Within rVV10, monoclinic AgSbCl4 [C2/m] ((100) biaxial strain, ε = +3%) is found to have an energy relative to the unstrained structure of 5.555 meV atom⁻¹ and a mean in-plane stress σ∥ (positive = tensile) of 1.073 GPa.
Within PBE, tetragonal GeSn2N4 [I-42d] is found to have an average volume per atom of 13.9 Å³ per atom.
Within PBEsol+D3(BJ), trigonal AlBN2 [P3m1] is found to have an average volume per atom of 8.1 Å³ per atom.
Within PBE, trigonal Sn3SeTe2 [P-3m1] ((0001) biaxial strain, ε = +1.2%) is found to have a softest optical mode frequency at q = 0 (negative if unstable) of -31.56 cm^-1.
tetragonal SrMg2N2 [P4mm] (-0.5% strain applied along the [100] axis) was studied in PBEsol (remark: without LO-TO splitting), where its highest-frequency Γ mode without LO–TO splitting equals 622 cm^-1.
rhombohedral ordered Mg0.5Cd0.5Sn0.5Ge0.5O3 [R3] was studied in SevenNet-l3i5 (machine-learned potential), where its formation energy per atom equals -1.75 eV per atom.
Within PET-MAD-S 1.6 (machine-learned potential), rhombohedral ScZrH4 [R-3m] is found to have a formation energy per atom of -0.69 eV per atom.
Within LDA, hexagonal Rb2Te (rubidium telluride) [P6_3/mmc] (P = 4.5 GPa) is found to have an electron band mass of 0.24 m0.
FeRhPtAl [Pmmm] (at 4.5 GPa) was studied in LDA, where its DOS near EF (about ±0.2 eV) equals 1.041 states/eV per atom, its average electron speed at the Fermi level equals 2.529 10⁵ m/s, its DOS spin polarization near EF equals -62.97 % and its maximum local spin moment equals 2.852 μ_B.
Within PBE, trigonal Pd5CuSn6 [P-3m1] is found to have a DOS near EF (about ±0.4 eV) of 0.435 states/eV per atom.
Within PBEsol, rhombohedral ordered In1.5Ga0.5O3 [R3] ((0001) biaxial strain, ε = -3%) (remark: doubtful) is found to have an energy relative to the unstrained structure of 24.52 meV atom⁻¹.
Within r²SCAN, trigonal AuNiPdSn [P3m1] (+2.4% biaxial (11-20) strain at constant perpendicular cell length) is found to have a DOS near EF (about ±0.2 eV) of 0.482 states/eV per atom and an average electron speed at the Fermi level of 5.034 10⁵ m/s.
Within PBE, WO3 [Cmcm] is found to have an a-axis lattice constant of 5.512 Å, a lattice parameter b of 5.538 Å, a lattice parameter c of 7.537 Å, a mass density of 6.693 g/cc and a first-shell O bond distance (max.) of 1.911 Å. Experimentally, WO3 (P21/c) has a density of 7.16 g/cm³ (specific gravity).
Within PET-OMat-S (machine-learned potential), trigonal Y3Sc2InN6 [P3m1] is found to have an average volume per atom of 13.4 Å³ per atom.
tetragonal Sr2TiPbO6 [P4/mmm] was studied in PBEsol, where its average volume per atom equals 13.4 Å³ per atom.
Within PBEsol, HfPbGe2 [P-4m2] is found to have an average volume per atom of 29.8 Å³ per atom.
Within PET-OMAD-S+D3(BJ) (machine-learned potential), 15R-silicon carbide [R3m] is found to have an average volume per atom of 10.2 Å³ per atom. Experimentally, SiC (P3m1) has a volume of 10.34 Å³/atom (diffraction).
monoclinic ordered Si0.5Ge0.5 [C2/m] was studied in PET-OMat-S (machine-learned potential), where its average volume per atom equals 22.0 Å³ per atom.
rhombohedral MoFe [R-3m] was studied in PBE (remark: not the ground state), where its formation energy per atom equals 0.32 eV per atom.
rhombohedral ordered In0.75Ga0.25P [R3m] ((0001) biaxial strain, ε = -2.4%) was studied in PBEsol+D3(BJ), where its directionally averaged hole effective mass (harmonic mean) equals 0.177 m0, its energy relative to the unstrained structure equals 13.04 meV atom⁻¹ and its mean in-plane stress σ∥ (positive = tensile) equals -3.783 GPa.
hexagonal ZrNbN2 [P-6m2] was studied in LDA, where its softest optical mode frequency at q = 0 (negative if unstable) equals 170.4 cm^-1.
TaNbO5 [Pmn21] (-0.75% biaxial strain in the (010) plane) was studied in HSE06@PBE, where its calculated energy band gap equals 4.11 eV.
Within PW91, cubic RhCo [Pm-3m] (remark: not the ground state) is found to have a net magnetization of 1.42 μB per atom.
Within PBEsol, trigonal ordered Ga0.5Al0.5N [P3m1] (P3m1-ordered, unlike-pair fraction 38%) is found to have a relative energy vs. the P3m1 ordering with 25% heteroatomic pairs of 0.817 meV atom⁻¹.
cubic IrSi (iridium monosilicide) [F-43m] (P = 12 GPa) was studied in r²SCAN, where its DOS near EF (about ±0.2 eV) equals 0.325 states/eV per atom and its average electron speed at the Fermi level equals 9.360 10⁵ m/s.
orthorhombic ordered Sn0.5Si0.25Ge0.25O2 [Pmmm] (-0.5% strain applied along the [100] axis) was studied in r²SCAN, where its calculated energy band gap equals 1.88 eV.
Within SevenNet-0 (machine-learned potential), α-Ti [P63/mmc] (-1.6% biaxial strain in the (0001) plane) is found to have an average volume per atom of 17.3 Å³ per atom. Experiment gives unstrained Ti (P63/mmc) a volume of 17.66 Å³/atom (diffraction).
Within HSE06@PBE, rhombohedral MgSnO3 (magnesium metastannate) [R32] (+2.4% strain applied along the [11-20] axis) is found to have a calculated minimum direct band gap of 3.902 eV.
hexagonal TiCuSn [P6_3mc] was studied in PBEsol, where its average volume per atom equals 16.4 Å³ per atom.
tetragonal K2NiO2 [I4/mmm] ((001) biaxial strain, ε = -2%) was studied in PBEsol, where its net magnetization equals 0.40 μB per atom.
tetragonal BaCaLuAsO6 [P4_2/mmc] was studied in PBE, where its mass density equals 6.623 g/cc, its avg. NN distance rNN equals 2.093 Å, its a-axis lattice constant equals 5.710 Å and its lattice parameter c equals 8.047 Å.
Within LDA, rhombohedral ordered Na0.5Li0.5Cl0.5Br0.5 [R3m] (P = 1.5 GPa) is found to have an average volume per atom of 18.9 Å³ per atom.